Calculated properties

DD-RSH-CAM gives Ba3SrNb2O9 (space group P-3m1) (+1% uniaxial strain along [11-20]) a theoretical lowest direct band-gap energy E$_{dir}$ of 5.751 eV.
HSE06 predicts that ordered CdSe$_{0.6}$Te$_{0.4}$ (space group Imm2) (+0.8% equibiaxial strain in (010)) has a theoretical lowest direct band-gap energy E$_{dir}$ of 1.310 eV, an energy relative to the unstrained structure of 0.924 meV/atom and a direction-averaged in-plane stress σ$_{ip}$ (positive for tension) of 0.589 GPa. Measurements on CdSe0.6Te0.4 (hexagonal, P63mc) find a band gap of 1.55 eV (film, optical absorption).
PBEsol predicts that As$_{2}$CdP$_{2}$SnSr$_{4}$ (space group Pm) has a theoretical lowest direct band-gap energy E$_{dir}$ of 0.576 eV.
DD-r2SCANH+SOC gives Bi$_{2}$Pb$_{3}$Te$_{6}$ (space group R-3m) (remark: doubtful: the gap is so narrow that the bands may be crossed or inverted) a theoretical lowest direct band-gap energy E$_{dir}$ of 0.025 eV.